Simulation summary

Formula  Space group  System  Theory  Remark  Result  experiment
Cd₂MgS₂Se₄Zn₃  Cm, monoclinic  -  r2SCAN meta-GGA  -  m_h* (harmonic average over directions) 0.409 m_e  -
ScRhGeAl4  P4/mmm  -  r2SCAN meta-GGA  -  formation enthalpy -0.62 eV/atom  -
Co₆Ta₇ μ phase  -  -  EAM (force field)  -  volume 14.6 Å3/atom  -
NdSbSc  I4/mmm, tetragonal  -  GGA-PBEsol  -  volume 26.7 Å3/atom  -
CdMnPSr  P4/nmm, tetragonal  -  r2SCAN meta-GGA  -  volume 24.4 Å3/atom  -
Al₂B₂Fe₂Pd  Cmmm, orthorhombic  (001) biaxial strain, ε = -0.8%  GGA-PBEsol  -  volume 10.3 Å3/atom  -
NScSn  P6̄m2, hexagonal  under 10 GPa pressure  SCAN+rVV10  -  volume 15.7 Å3/atom  -
orthorhombic diiron nitride  -  -  SCAN  doubtful: it includes the strain energy of another functional's geometry  E − E(P3̄1m) 11.92 meV/atom  -
Ga₂In₃P₅  P4/mmm, tetragonal  -  WC  -  N(E) within ~0.2 eV of E_F 0.357 states/eV per atom  -
BeCd₃Mg₂Te₆  P3m1, trigonal  (0001) biaxial strain, ε = -1.5%  GGA-PBEsol  -  conduction-band effective mass 0.11 m_e  -
zinc telluride (ZnTe)  -  under +1.12% shear between [110] and [001]  GLLB-SC  -  conduction-band effective mass 0.09 m_e  unstrained ZnTe (F-43m): electron mass 0.13 m_e
IrLaO₆Sb  P3̄1c, trigonal  -  MS1  -  N(E) within ~0.4 eV of E_F 0.439 states/eV per atom; spin polarization ratio near the Fermi energy -58.12 %; maximum site-projected spin moment 0.658 Bohr magnetons  -
Ag₄Pb  R3̄m, rhombohedral  -  r2SCAN meta-GGA  without LO-TO splitting  highest-frequency Γ mode without LO–TO splitting 163 cm-1  -
KN₃O₆Zn  R3, rhombohedral  in the unit cell of KCdN₃O₆  HSE06+BSE  -  E_b^exc of the direct-exciton ground state 3.072 eV; lowest dipole-allowed exciton energy 3.006 eV  -
SnPbCd2Br4I4  P-1  +2.25% biaxial strain in the (100) plane  r²SCAN+rVV10+SOC  doubtful  m_h* (harmonic average over directions) 1.273 m_e  -
AgCu₃  C2/m, monoclinic  (001) biaxial strain, ε = -1.2%  v2-sregTM  -  N(E) within ~0.2 eV of E_F 0.283 states/eV per atom; average v_F 10.42 10⁵ m/s  -